First-principles data

Li2AuTaSe2S2 (space group Fmm2, orthorhombic) was studied in PET-MAD-S 1.6 (machine-learned potential) (remark: without LO-TO splitting), where its highest optical phonon frequency at Γ equals 422 cm⁻¹.
Pt3GeS4 (space group Pmm2) was studied in r2SCAN meta-GGA, where its mass density equals 8.528 g/cm³, its average nearest-neighbour interatomic distance equals 2.267 angstrom, its length of lattice vector a equals 3.731 angstrom, its lattice parameter b equals 7.064 angstrom, its cell length c equals 5.807 angstrom and its avg. NN distance at the Pt site (4 neighbors) equals 2.370 angstrom.
Hf2Ag2ZnF14 (space group C2/m, monoclinic) was studied in HSE06 hybrid DFT, where its mass density equals 5.472 g/cm³, its average nearest-neighbour interatomic distance equals 2.022 angstrom, its length of lattice vector a equals 9.043 angstrom, its lattice parameter b equals 6.644 angstrom, its cell length c equals 9.133 angstrom and its lattice parameter β (conventional cell) equals 90.30 deg.
Ni2Ti3O8 (space group C2/m, monoclinic) was studied in HSE06 hybrid DFT, where its net spin moment equals 0.31 μB per atom.
SiGe3 (space group P-4m2, tetragonal) was studied in DFT-LDA (remark: without LO-TO splitting), where its highest optical phonon frequency at Γ equals 400 cm⁻¹.
V5W2 (space group I4/mmm, tetragonal) was studied in PET-OMat-S (machine-learned potential) (remark: without LO-TO splitting), where its highest optical phonon frequency at Γ equals 274 cm⁻¹.
Within GGA-PBEsol, K3AlP2 (space group C2/c) is found to have a mean atomic volume of 36.3 Å^3/atom. In the lab, K3AlP2 (P-1) shows a volume of 29.67 Å³/atom (diffraction).
Within GGA-PBEsol, ZrIn2 (space group I41/amd, tetragonal) is found to have a D(E) averaged from about 0.4 eV below to about 0.4 eV above E_F of 0.391 states/eV per atom.
Within rSCAN, Cu4Cd3SnBi4 (space group P-43m) (remark: doubtful: it includes the strain energy of another functional's geometry) is found to have an E_form of 0.11 eV/atom.
TiAu4 (space group Pnma, orthorhombic) (+0.75% (001) biaxial strain) was studied in r2SCAN meta-GGA, where its D(E) averaged from about 0.4 eV below to about 0.4 eV above E_F equals 0.428 states/eV per atom, its strain energy E_s equals 1.377 meV atom⁻¹ and its mean biaxial stress (tension positive) equals 1.806 GPa.
LiYbO2 (space group R-3m, rhombohedral) was studied in GGA-PBEsol, where its mean atomic volume equals 11.3 Å^3/atom.
Within r2SCAN meta-GGA, CrSBr (space group C2/m, monoclinic) is found to have a calculated VBM–CBM gap of 1.20 eV. Measurements on CrSBr (Pmmn) find an optical gap of 1.34 eV (295 K, exciton resonance from polarised reflectance).
Mg3CuO4 (space group Cmmm, orthorhombic) was studied in HISS, where its largest on-site spin moment equals 0.799 Bohr magnetons.
Within B3LYP, C2H4S2 (space group Pna21, orthorhombic) is found to have a calculated VBM–CBM gap of 3.54 eV.
Within GLLB-SC, HfAl2F8 (space group C2/m) (remark: doubtful) is found to have an average electron effective mass of 8.81 m_e.
Within HSE06 hybrid DFT, CaPb3Ge2O8 (space group C2) (+1% uniaxial strain along [010]) (remark: doubtful) is found to have an average electron effective mass of 1.21 m_e.
Cd4ZnSeTe4 (space group I-4m2) was studied in PET-OMAD-S (machine-learned potential), where its isotropic shear modulus μ (Hill approximation) equals 15.68 GPa, its Young's modulus (Voigt–Reuss–Hill average) equals 41.97 GPa, its elastic tensor component C11 equals 68.92 GPa, its elastic tensor component C12 equals 24.08 GPa, its elastic tensor component C13 equals 36.79 GPa and its elastic tensor component C33 equals 56.62 GPa.
Within r2SCAN+SOC, ZrTa2Fe3 (space group P4/mmm, tetragonal) (magnetic moments reversed on every other (100) plane) is found to have a D(E) averaged from about 0.4 eV below to about 0.4 eV above E_F of 0.692 states/eV per atom, a largest on-site spin moment of 1.484 Bohr magnetons and a maximum absolute m_orb over all atomic sites of 0.035 Bohr magnetons.
Within LAK, Ga2AlN2P (space group P63mc, hexagonal) (uniaxial strain ∥ [1-100]: -4.5%) is found to have a D(E) averaged from about 0.4 eV below to about 0.4 eV above E_F of 0.044 states/eV per atom.
NdScSb (space group I4/mmm, tetragonal) was studied in r2SCAN meta-GGA, where its E_form equals -1.08 eV/atom.
AgCu3 (space group Pmmn) was studied in r2SCAN meta-GGA, where its E_form equals 0.05 eV/atom.
Cu2ZnO3 (space group P-3m1, trigonal) was studied in GGA-PBEsol, where its D(E) averaged from about 0.2 eV below to about 0.2 eV above E_F equals 0.687 states/eV per atom.
Mn3Si (space group Pm-3n, cubic) (under 4 GPa) was studied in GGA-PBEsol, where its net spin moment equals 0.38 μB per atom.
Within GGA-PBEsol, Ti2Pt3 (space group Cmcm, orthorhombic) (at the lattice parameters of Ti2Ni3) is found to have a calculated VBM–CBM gap of 0.00 eV.